hybrid DFT (HSE06) run on C₅TiV₄ (space group R3̄m), biaxially strained by -1% in the (0001) plane finished: computed energy band gap = 0.00 eV
GFN1-xTB (tight binding) run on Ge₃SiSn₄ (space group R3m), uniaxial strain ∥ [0001]: +0.75% finished: atomic volume = 28.3 Å³ per atom
DFT (r2SCAN) run on Mn₄MoTi₃ (space group Fmmm) (remark: doubtful: it includes the strain energy of another functional's geometry) finished: formation energy from the elements = -0.08 eV/atom
SevenNet-0 (machine-learned potential) run on Al₂BaBi₂O₇ (space group R32), uniaxial strain ∥ [0001]: -1% finished: atomic volume = 18.3 Å³ per atom
RS-DDH run on CClN (space group I4mm), at a pressure of 3 GPa finished: computed energy band gap = 8.16 eV
DFT (PBEsol) run on AgLuS2 (space group R-3m) finished: bulk modulus B = 80 GPa
r2SCAN+D3(BJ) run on PbFCl-type BiBrO, (001) in-plane biaxial strain of -4.5%, no out-of-plane cell relaxation finished: harmonic mean of the directional hole effective masses = 0.812 m0, median of the energy distribution of optical transitions = 6.250 eV, E(ε) − E(0) = 56.90 meV/atom, average in-plane normal stress (+ tensile, − compressive) = -10.50 GPa
PBEsol+DMFT run on α-MoNiO₄ (space group C2/m), biaxially strained by +2.4% in the (001) plane finished: long-time d-shell moment in the paramagnet (maximum over sites) = 1.855 Bohr magnetons, largest instantaneous d-shell moment m_inst = 1.902 Bohr magnetons
hybrid DFT (HSE06) run on Ba₂SnTe₃ (space group C2/c), biaxially strained by -0.75% in the (001) plane finished: longest Ba–neighbour distance in the first coordination sphere = 3.516 Å, strain component in the direction normal to (001) = 0.489 %
AM05 run on Cs2CuIrCl6 (space group Fm-3m) (remark: doubtful: it includes the strain energy of another functional's geometry) finished: formation energy from the elements = -0.97 eV/atom
HSE06+D3(BJ) run on C₂₃H₁₂F₃NO₆S₄ (space group P1̄), at a pressure of 2 GPa (remark: doubtful: the cell isn't fully relaxed) finished: atomic volume = 10.0 Å³ per atom; vs lab value: C23H12F3NO6S4 (P-1) at ambient pressure: volume 12.19 Å³/atom (300 K, diffraction)
DFT (PBEsol) run on Co2TaN3 (space group C2/m) finished: electronic density of states near the Fermi level (within about 0.4 eV) = 0.607 states/eV per atom, Voigt–Reuss–Hill shear modulus = 97.34 GPa, Young's modulus E in the Hill approximation = 264.9 GPa, VRH Poisson's ratio = 0.361, longitudinal sound velocity v_l (polycrystalline) = 6.431 km/s, shear sound speed (polycrystalline) = 3.002 km/s
PET-OMat-S (machine-learned potential) run on BiPdPt₂Te (space group P2₁/m) (remark: doubtful: it relaxed to a cell whose proportions differ from the given one's by over 8%; without LO-TO splitting) finished: ω_max(Γ) = 167 cm-1
r2SCAN+rVV10 run on Hf₃Pd (space group Pm3̄n) finished: atomic volume = 19.5 Å³ per atom
MACE-MPA-0 (machine-learned potential) run on Mn3FeZn12 (space group Im-3m) finished: bulk modulus B = 95 GPa
DFT (r2SCAN) run on Cu2AuIn (space group P4/mmm) finished: formation energy from the elements = -0.07 eV/atom
MS1 run on PbSiP2 (space group I-42d) finished: atomic volume = 22.7 Å³ per atom
DFT (r2SCAN) run on WS2, sheet, +1% biaxial strain in its plane finished: computed energy band gap = 1.64 eV
DFT (LDA) run on Ag₂AuPdSn₆ (space group P2) finished: electronic density of states near the Fermi level (within about 0.2 eV) = 0.398 states/eV per atom
OFR2 run on L12 AuCu₃ (space group Pm3̄m) finished: atomic volume = 12.8 Å³ per atom; vs lab value: volume 13.08 Å³/atom (diffraction)
hybrid DFT (HSE06) run on Co₂Hf₃Li₃ (space group P6̄2m) (remark: doubtful: it includes the strain energy of another functional's geometry) finished: formation energy from the elements = 0.09 eV/atom
DFT (r2SCAN) run on FeGaRu₂ (space group Fm3̄m), at a pressure of 6 GPa finished: lattice parameter a = 5.908 Å, ρ_calc = 10.56 g/cm³, ⟨d_NN⟩ = 2.558 Å, mean bond length between the Ru site and its 8 nearest neighbours = 2.558 Å
hybrid DFT (HSE06) run on Zr3TaSe8 (space group P2/m) finished: computed energy band gap = 0.00 eV
DFT (r2SCAN) run on MoN₆TaW₄ (space group P6̄m2), biaxially strained by -1.5% in the (112̄0) plane finished: computed energy band gap = 0.00 eV
DFT (r2SCAN) run on Ga₇N₅P₂ (space group I4̄m2) finished: formation energy from the elements = -0.44 eV/atom
BEEF-vdW run on CuPPt₅ (space group P4/mmm), uniaxial strain ∥ [100]: +1.2% finished: electronic density of states near the Fermi level (within about 0.2 eV) = 0.818 states/eV per atom, E(ε) − E(0) = 0.783 meV/atom, uniaxial normal stress (compression negative) = 1.376 GPa
mBEEF run on AlCo₈ (space group I4/mmm), nonmagnetic calculation finished: electronic density of states near the Fermi level (within about 0.4 eV) = 1.743 states/eV per atom
hybrid DFT (HSE06) run on CrPSiO (space group Pmc21), spins up-down-up-down finished: magnetic moment = 0.00 μ_B/atom
WC run on La2Pd2O7 (space group Fd-3m) finished: CBM effective mass = 1.05 m0
PET-OMat-S (machine-learned potential) run on Ag₅PdSn₂ (space group R3m) finished: lowest zone-centre optic mode frequency (negative when imaginary) = 34.10 cm-1
DFT (r2SCAN) run on FePt2Rh (space group I-4m2) (remark: doubtful) finished: formation energy from the elements = -0.21 eV/atom
DFT (PBEsol) run on Mn2Hf3Si4 (space group C2/m) finished: electronic density of states near the Fermi level (within about 0.2 eV) = 0.542 states/eV per atom